Computed values

## Al2SiO5 (Cmc21, no. 36)
DFT-r2SCAN results
electronic contribution to the dielectric constant: 2.42
lowest optical phonon frequency ω_opt(Γ): 89 cm^-1
highest Γ-point phonon frequency including LO–TO splitting: 1236 cm^-1

## rhombohedral perovskite CsGeI3, start: r²SCAN
GW (G0W0 from r2SCAN) results
calculated bandgap: 1.45 eV
expt.: band gap = 1.74 eV (300 K, band-edge photoluminescence peak)

## monoclinic VTe2
r2SCAN+D4 results
rigidity modulus: 17 GPa
Young's modulus: 42 GPa

## Ir2Ga2Si (P-3m1), (0001) surface
DFT-PBEsol results
γ_surf: 1.30 J m-2

## SnPrNaSe3 (Imm2, no. 44)
r2SCAN+rVV10 results
rigidity modulus: 24 GPa
Young's modulus: 62 GPa

## In8AsP7 (F-43m), (100) surface
r2SCAN+rVV10 results
γ_surf: 1.00 J m-2

## Cs2GeCl3F (Pnma, no. 62)
DFT-r2SCAN results
rigidity modulus: 6 GPa
Young's modulus: 15 GPa

## Ti3SiC2 MAX phase
DFT-PBEsol results
logarithmically averaged phonon energy ħω_log: 33.6 meV
λ × mean-squared phonon energy: 550 meV²